DFT results

SmCsSe2 (R-3m)
functional: PBEsol+U
net magnetic moment: 1.28 μB/atom

Sb2SeTe2 (C2/m)
functional: PET-OMAD-S+D3(BJ) (machine-learned potential)
lowest optical phonon at the zone centre (negative if imaginary): 41.41 cm⁻¹

intermetallic Pt2PdZn4 (I4/mmm), silver atom occupying a zinc lattice site, on 1 of 16 sublattice sites
functional: r²SCAN
substitution energy: 0.85 eV

cesium silver selenide (CsAgSe4) (P212121), neutral silver vacancy defect, 24-atom supercell
functional: LDA
theoretical widest gap near the Fermi level: 1.032 eV
theoretical gap between filled and empty levels: 0.000 eV
expt.: undoped CsAgSe4 (P212121): band gap = 1.63 eV (optical diffuse reflectance)

intermetallic SrHg2In2(100) (I4/mmm), 9.1 Å slab
functional: r²SCAN
work function: 3.72 eV

Cr2Se2ClI (Pmm2), bromine atom occupying an iodine lattice site, on 1 of 4 sublattice sites
functional: TASK
theoretical gap between filled and empty levels: 0.000 eV

intermetallic Ba2Ca7(10-10) (P-31m), 11.9 Å slab
functional: LDA
density of states within about 0.2 eV of the Fermi level: 1.669 states/eV per atom

manganese(II) diarsenate (Mn2As2O7) (C2/m), (110) facet, 15.7 Å slab
functional: LDA
remark: not the ground state
theoretical band gap: 0.46 eV

titanium niobium germanide (Ti3NbGe8) (C222), neutral germanium on the titanium site (site 1 of 2), 24-atom supercell
functional: r²SCAN
density of states within about 0.4 eV of the Fermi level: 0.363 states/eV per atom

platinum aluminum silicide (PtAl4Si) (R-3m), neutral silicon self-interstitial, 24-atom supercell
functional: v2-sregTM
remark: doubtful
density of states within about 0.4 eV of the Fermi level: 0.263 states/eV per atom

Ag3AuC4N4S4 (P1)
functional: PBEsol
mean electron effective mass: 0.61 m_e

CdHgS2 (Pmc21), (010) surface, 21.5 Å film
functional: PBEsol+D3(BJ)
electron affinity: 5.27 eV

ytterbium ruthenium germanide (YbRu2Ge2) (I4/mmm), (100) facet, 4.2 Å slab
functional: r2SCAN+SOC
remark: doubtful: it includes the strain energy of another functional's geometry
surface energy: 1.86 J/m2

shandite-type Co3Sn2Se2, neutral cobalt on the selenium site, 28-atom supercell
functional: PBEsol
remark: doubtful
net spin moment of the cell: 2.867 μB

LaHI2, neutral lanthanum vacancy defect in a sheet, 64-atom supercell, referenced to the pure elements
functional: HSE06
formation energy: 10.63 eV

intermetallic Pd2AuSn (P4/mmm), neutral palladium vacancy defect, 32-atom supercell, referenced to the pure elements
functional: PBEsol
formation energy: 0.91 eV

Ba3LaO4 (I4/mmm), (100) surface, 5.4 Å film
functional: HSE06
theoretical band gap: 0.00 eV

La3YPt8 (Cm)
functional: HISS
remark: doubtful: the average over energy may be far from the value at the Fermi level itself, and can even change the other way
density of states within about 0.4 eV of the Fermi level: 0.335 states/eV per atom

Ba5Bi2O2 (C2/m), (010) surface, 11.1 Å film
functional: HISS
remark: doubtful: it includes the strain energy of another functional's geometry
surface energy: 0.45 J/m2

lithium niobium oxide (LiNb4O6) (Pmmm), neutral niobium vacancy defect (site 1 of 3), 33-atom supercell
functional: HSE06
density of states within about 0.4 eV of the Fermi level: 0.186 states/eV per atom

Pb4SnS2Se3 (R-3m)
functional: r²SCAN
theoretical smallest direct gap: 0.431 eV

FrCrSe2, (11-20) film, about 8 Å thick (on the ordered crystal's own axes), with Cs for the outermost Fr
functional: r²SCAN
net magnetic moment: 0.75 μB/atom

silver telluride (Ag3Te) (P63/mmc), (11-20) facet, 9.2 Å slab
functional: PBEsol
density of states within about 0.2 eV of the Fermi level: 0.227 states/eV per atom

Fe3C (Pnma)
functional: MACE-MPA-0 (machine-learned potential)
formation energy: 0.02 eV/atom
expt.: formation enthalpy = 25.1 kJ/mol (298 K)

ZrNbCAs (P-3m1)
functional: HSE06
remark: doubtful: it includes the strain energy of another functional's geometry
formation energy: -1.02 eV/atom

intermetallic TaPt(001) (Pmma), 19.9 Å slab
functional: MVS
density of states within about 0.2 eV of the Fermi level: 0.786 states/eV per atom

Ce2N2Se(11-20) (P-3m1), 5.8 Å slab
functional: PBEsol
electron affinity: 3.17 eV

copper cadmium indium selenide (CuCd2InSe4) (Cm), (010) facet, 6.3 Å slab
functional: HSE06
theoretical smallest direct gap: 1.450 eV
expt.: bulk CuCd2InSe4 (alloy, F-43m): band gap = 1.05 eV

VNi12Sb3 (P4/mmm)
functional: PBEsol
density of states within about 0.4 eV of the Fermi level: 0.864 states/eV per atom
shear modulus (Hill average): 77.42 GPa
Young's modulus (Hill average): 205.9 GPa
elastic constant C11: 293.8 GPa
elastic constant C12: 153.6 GPa
elastic constant C13: 161.7 GPa

intermetallic NbPt2(110) (Immm), 11.4 Å slab
functional: HISS
work function: 4.98 eV

intermetallic IrNi(10-10) (R-3m), 4.6 Å slab
functional: MACE-MPA-0 (machine-learned potential)
surface energy: 2.32 J/m2

C15 ZrCo2, tantalum atom occupying a zirconium lattice site, on 1 of 8 sublattice sites
functional: r²SCAN
lattice constant a: 6.818 Å
mean distance from the doped site to its 16 nearest neighbours: 2.826 Å
change in volume per atom: -0.936 %